Task: estimate the PBEsol result for CoPt2Ni8 (C2/m, No. 12) (+1% biaxial strain in the (010) plane).
Answer: lattice parameter a 12.93 Å, length of lattice vector b 3.537 Å, c 5.721 Å, density 12.14 g/cm3, mean nearest-neighbour (NN) spacing 2.453 Å and minimum first-shell distance around Co 2.452 Å

In experiments on unstrained MoSe2 (hexagonal, P63/mmc), the density is 6.9 g/cm³ (298 K).
Q: What does r²SCAN+rVV10 give for MoSe2 (C2/m) (+0.75% biaxial strain in the (100) plane)?
A: The lattice parameter a is 13.81 Å, the length of lattice vector b is 3.320 Å, the c is 5.977 Å, the density is 6.636 g/cm3, the mean nearest-neighbour (NN) spacing is 2.539 Å and the minimum first-shell distance around Mo is 2.504 Å.

Q: What does r²SCAN give for V8Ir (I4/mmm, No. 139)?
A: The lattice parameter a is 8.968 Å, the c is 2.972 Å, the density is 8.332 g/cm3 and the mean nearest-neighbour (NN) spacing is 2.560 Å.

Q: What does HSE06 give for Ga2AlN3 (P3m1, No. 156) (-1% biaxial strain in the (0001) plane)?
A: The lattice parameter a is 3.125 Å, the c is 15.42 Å, the density is 5.306 g/cm3, the mean nearest-neighbour (NN) spacing is 1.907 Å, the minimum first-shell distance around Al is 1.888 Å and the maximum distance from Al to its first-shell neighbors is 1.897 Å.

Q: What does HSE06 give for La3YLu2O9 (P3m1, No. 156) (+1% uniaxial strain along [0001])?
A: The lattice parameter a is 3.764 Å, the c is 18.05 Å, the density is 7.496 g/cm3, the mean nearest-neighbour (NN) spacing is 2.323 Å, the minimum first-shell distance around Lu is 2.189 Å and the maximum distance from Lu to its first-shell neighbors is 2.227 Å.

In the lab, C7H5Br2NO2 (P-1) shows a = 4.259, b = 8.674, c = 12.083 Å (single crystal, 293 K, single-crystal X-ray diffraction, on the paper's own axes).
Q: What does r²SCAN+D3(BJ) give for C7H5Br2NO2 (P-1) (+1.5% uniaxial strain along [001])?
A: The lattice parameter a is 4.241 Å, the length of lattice vector b is 8.676 Å, the c is 11.87 Å, the density is 2.385 g/cm3, the mean nearest-neighbour (NN) spacing is 1.238 Å and the minimum first-shell distance around Br is 1.891 Å.

Task: estimate the PBEsol result for Cr3PtAu4 (P2/m).
Answer: lattice parameter a 5.608 Å, length of lattice vector b 3.925 Å, c 5.632 Å, density 15.26 g/cm3, mean nearest-neighbour (NN) spacing 2.769 Å and β (conventional cell) 90.63 degrees

Q: What does r²SCAN give for Al2GaP2As (I4mm, No. 107) (+1% biaxial strain in the (110) plane)?
A: The lattice parameter a is 3.637 Å, the c is 15.63 Å, the density is 4.186 g/cm3, the mean nearest-neighbour (NN) spacing is 2.542 Å, the minimum first-shell distance around P is 2.521 Å and the maximum distance from P to its first-shell neighbors is 2.598 Å.

Task: estimate the HSE06+D3 result for ordered Ga0.875Al0.125Se0.625S0.375 (P3m1, No. 156) (at 3 GPa).
Answer: lattice parameter a 3.636 Å, c 30.63 Å, density 4.763 g/cm3, mean nearest-neighbour (NN) spacing 2.384 Å, minimum first-shell distance around S 2.333 Å and maximum distance from S to its first-shell neighbors 2.340 Å

Q: What does r²SCAN give for Zr4NiIn (P4/mcc, No. 124) (at 6 GPa)?
A: The lattice parameter a is 6.630 Å, the c is 5.419 Å, the density is 7.505 g/cm3, the mean nearest-neighbour (NN) spacing is 2.713 Å and the ⟨d⟩ from the In site to its 10 NNs is 2.928 Å.

Q: What does r²SCAN give for La2VNiO6 (R-3, No. 148) (+0.5% biaxial strain in the (0001) plane) (remark: not the ground state)?
A: The lattice parameter a is 5.598 Å, the c is 13.11 Å, the density is 6.770 g/cm3, the mean nearest-neighbour (NN) spacing is 2.041 Å, the minimum first-shell distance around La is 2.417 Å and the maximum distance from La to its first-shell neighbors is 2.417 Å.

Task: estimate the HSE06 result for Pb5CdSeTe5 (P3m1).
Answer: lattice parameter a 4.517 Å, c 22.11 Å, density 7.930 g/cm3, mean nearest-neighbour (NN) spacing 3.136 Å, minimum first-shell distance around Pb 3.066 Å and maximum distance from Pb to its first-shell neighbors 3.310 Å

When unstrained BeS (cubic, F-43m) is measured, the density is 2.36 g/cm³ (298 K). When unstrained BeS (zincblende, F-43m) is measured, a = 4.85 Å (298 K).
Task: estimate the HSE06 result for B3 BeS (-0.75% biaxial strain in the (111) plane).
Answer: lattice parameter a 4.831 Å, density 2.419 g/cm3, mean nearest-neighbour (NN) spacing 2.089 Å, minimum first-shell distance around S 2.089 Å, maximum distance from S to its first-shell neighbors 2.100 Å and out-of-plane strain ε_⊥ for the (111) orientation 0.282 %

Task: estimate the r²SCAN result for HfZrTiRuN4 (P2/m) (+4.5% biaxial strain in the (001) plane).
Answer: lattice parameter a 5.437 Å, length of lattice vector b 3.354 Å, c 5.315 Å, density 8.758 g/cm3, mean nearest-neighbour (NN) spacing 2.216 Å and minimum first-shell distance around Ru 2.241 Å

Q: What does r²SCAN give for ordered Cs0.25K0.25Na0.5MgP (I4mm, No. 107)?
A: The lattice parameter a is 6.166 Å, the c is 16.17 Å, the density is 2.373 g/cm3 and the mean nearest-neighbour (NN) spacing is 2.837 Å.

Q: What does rVV10 give for C4MnNS5 (C2/c) (at 1 GPa)?
A: The lattice parameter a is 12.50 Å, the length of lattice vector b is 6.883 Å, the c is 10.76 Å, the density is 2.060 g/cm3, the mean nearest-neighbour (NN) spacing is 1.565 Å and the minimum first-shell distance around Mn is 1.704 Å.

As measured, La2MoO6 (I-42m) has a = 4.089, c = 15.99 Å (diffraction).
Q: What does PBEsol give for La2MoO6 (I-42m, No. 121)?
A: The lattice parameter a is 4.251 Å, the c is 16.14 Å, the density is 5.350 g/cm3 and the mean nearest-neighbour (NN) spacing is 2.052 Å.

Task: estimate the HSE06 result for Mg6TiO8 (Fm-3m).
Answer: lattice parameter a 8.423 Å, density 3.575 g/cm3, mean nearest-neighbour (NN) spacing 2.031 Å, minimum first-shell distance around Mg 2.106 Å and maximum distance from Mg to its first-shell neighbors 2.112 Å

Task: estimate the HSE06 result for CsSrBi (P4/nmm, No. 129) (at 1 GPa).
Answer: lattice parameter a 5.678 Å, c 8.879 Å, density 4.983 g/cm3, mean nearest-neighbour (NN) spacing 3.511 Å, minimum first-shell distance around Bi 3.361 Å and maximum distance from Bi to its first-shell neighbors 3.361 Å

Q: What does r²SCAN give for AgCrTe2 (R-3m, No. 166)?
A: The lattice parameter a is 4.037 Å, the c is 24.52 Å, the density is 5.975 g/cm3 and the mean nearest-neighbour (NN) spacing is 2.666 Å.

Task: estimate the r²SCAN result for Sc2TiInO6 (R3, No. 146) (at 6 GPa).
Answer: lattice parameter a 5.294 Å, c 14.13 Å, density 5.063 g/cm3, mean nearest-neighbour (NN) spacing 2.035 Å, minimum first-shell distance around Sc 2.050 Å and maximum distance from Sc to its first-shell neighbors 2.188 Å

Q: What does r²SCAN give for Pb6S2SeTe3 (C2/m, No. 12) (+0.75% biaxial strain in the (001) plane)?
A: The lattice parameter a is 7.763 Å, the length of lattice vector b is 13.44 Å, the c is 7.646 Å, the density is 7.826 g/cm3, the mean nearest-neighbour (NN) spacing is 3.088 Å and the minimum first-shell distance around Pb is 3.034 Å.

Task: estimate the PBEsol result for Y2CoNi4Si3 (P-4m2, No. 115) (at 6 GPa).
Answer: lattice parameter a 3.840 Å, c 9.392 Å, density 6.665 g/cm3, mean nearest-neighbour (NN) spacing 2.396 Å, minimum first-shell distance around Si 2.250 Å and maximum distance from Si to its first-shell neighbors 2.280 Å

Q: What does PBEsol give for FeCoPt2Ni2 (P-6m2, No. 187) (at 6 GPa)?
A: The lattice parameter a is 4.024 Å, the c is 5.152 Å, the density is 14.30 g/cm3, the mean nearest-neighbour (NN) spacing is 2.404 Å, the minimum first-shell distance around Ni is 2.323 Å and the maximum distance from Ni to its first-shell neighbors is 2.659 Å.

When SiCl4 (phase not stated) at ambient pressure is measured, the density is 1.9 g/cm³ (176 K).
Q: What does HSE06+D3 give for SiCl4 (I-43m) (at 1 GPa)?
A: The lattice parameter a is 6.731 Å, the density is 1.850 g/cm3, the mean nearest-neighbour (NN) spacing is 2.011 Å, the minimum first-shell distance around Cl is 2.011 Å, the maximum distance from Cl to its first-shell neighbors is 2.011 Å and the dilatation ΔV/V is -16.88 %.

In the lab, Np (α (A24), Pnma) shows a density of 20.45 g/cm³ (X-ray).
Task: estimate the PBEsol result for Np (Im-3m, No. 229).
Answer: lattice parameter a 3.232 Å, density 23.31 g/cm3 and mean nearest-neighbour (NN) spacing 2.799 Å

When C2Cl2FNS (P212121) is measured, a = 5.933, b = 8.387, c = 11.57 Å (193 K, diffraction, on the paper's own axes).
Q: What does HSE06+D3 give for C2Cl2FNS (P2_12_12_1, No. 19) (+1.2% biaxial strain in the (001) plane)?
A: The lattice parameter a is 6.051 Å, the length of lattice vector b is 8.538 Å, the c is 11.51 Å, the density is 1.788 g/cm3, the mean nearest-neighbour (NN) spacing is 1.456 Å and the minimum first-shell distance around Cl is 1.743 Å.

Q: What does HSE06 give for Ba3AlO4F (I4/mcm)?
A: The lattice parameter a is 7.217 Å, the c is 11.52 Å, the density is 5.779 g/cm3 and the mean nearest-neighbour (NN) spacing is 2.198 Å.

In the lab, unstrained CdSe (cadmoselite, wurtzite type, P63mc) shows a density of 5.66 g/cm³ (X-ray density). In the lab, unstrained CdSe (hexagonal, P63mc) shows a = 4.309, c = 7.034 Å.
Task: estimate the HSE06 result for wurtzite CdSe (P6_3mc, No. 186) (-1.2% uniaxial strain along [1-100]).
Answer: lattice parameter a 4.315 Å, c 7.107 Å, density 5.499 g/cm3, mean nearest-neighbour (NN) spacing 2.652 Å, minimum first-shell distance around Cd 2.652 Å and maximum distance from Cd to its first-shell neighbors 2.663 Å

Task: estimate the r²SCAN+D3(BJ) result for C10H5ClO3 (P-1, No. 2).
Answer: lattice parameter a 3.800 Å, length of lattice vector b 5.875 Å, c 18.26 Å, density 1.710 g/cm3, mean nearest-neighbour (NN) spacing 1.216 Å and minimum first-shell distance around Cl 1.736 Å

Task: estimate the HSE06 result for ordered MgSe0.125Te0.875 (Fmm2, No. 42) (-1.5% biaxial strain in the (100) plane).
Answer: lattice parameter a 9.168 Å, length of lattice vector b 17.82 Å, c 12.58 Å, density 3.771 g/cm3, mean nearest-neighbour (NN) spacing 2.714 Å and minimum first-shell distance around Se 2.584 Å

Task: estimate the HSE06 result for ordered MgAs0.5P3.5 (P1, No. 1) (-3% uniaxial strain along [001]).
Answer: lattice parameter a 5.172 Å, length of lattice vector b 5.233 Å, c 7.360 Å, density 2.870 g/cm3, mean nearest-neighbour (NN) spacing 2.265 Å and minimum first-shell distance around Mg 2.582 Å